Compound, Symmetry, System, measured, Method, Average volume per atom [A^3/atom]
Rb2ThCl4IBr, Cm, -, -, DFT (r2SCAN), 36
Ge2S5SnTe, "P1, #1", -, -, r²SCAN+D3(BJ), 23
CdCu2S2SiTe2, "C2, #5", -1% strain applied along the [001] axis, -, BEEF-vdW, 24
Ga4SSe2Te, "Pm, #6", -, -, r²SCAN+D3(BJ), 26
beta-Sn, I41/amd, -2% biaxial strain in the (110) plane, unstrained Sn (I41/amd): volume 27.05 Å³/atom (diffraction), PBEsol+D3(BJ), 25
K2PtS2, "Cmc2_1, #36", -, K2PtS2 (Immm): volume 23.82 Å³/atom (diffraction), MACE-MPA-0 (machine-learned potential), 25
AgAuGa2Se4, I-4, -, -, HISS+SOC, 24
Na2Cu2HfTe4, C2/m, -, -, BEEF-vdW, 26
YP5, P21/m, -1.6% uniaxial strain along [010], -, hybrid DFT (HSE06), 20
Zn2HgSe3, I212121, -, -, HISS, 22
B2 MnNi, -, -, volume 13.23 Å³/atom (diffraction), DFT-PBEsol, 12
Ag2PdPt, "P4/mmm, #123", -, -, DFT-PBEsol, 16
F6InNaSr, "P312, #149", external pressure of 10 GPa, -, optB88-vdW, 14
rutile-type ZrO2, P42/mnm, -, "ZrO2 (P21/c): volume 11.73 Å³/atom (298 K, diffraction)", DFT-PBEsol, 13
Pd3Mg, R-3m, -, -, hybrid DFT (HSE06), 15
4H-SnS2, P63mc, -, -, PET-OMat-S+D3(BJ) (machine-learned potential), 23
BaBiBrO2, "I4mm, #107", -, -, DFT (r2SCAN), 23
2H-MoTe2, -, +1% strain applied along the [11-20] axis, unstrained MoTe2 (P63/mmc): volume 24.96 Å³/atom (diffraction), r²SCAN+rVV10, 26
zinc-blende ZnS, F-43m, +2% biaxial strain in the (110) plane, unstrained ZnS (F-43m): volume 19.84 Å³/atom (diffraction), LDA+U, 18
FeGa5Sc, "P4/mmm, #123", -, -, DFT (r2SCAN), 16
Ga4Sb2SnTe, "I-42m, #121", -, -, MS0, 29
Pb2S3Sr, "P-3m1, #164", -, -, PET-MAD-S 1.6 (machine-learned potential), 27
InAl2As2Bi, Pm, -, -, PBEsol+D3, 27
B5AlP4As2, P3m1, -, -, DFT (r2SCAN), 14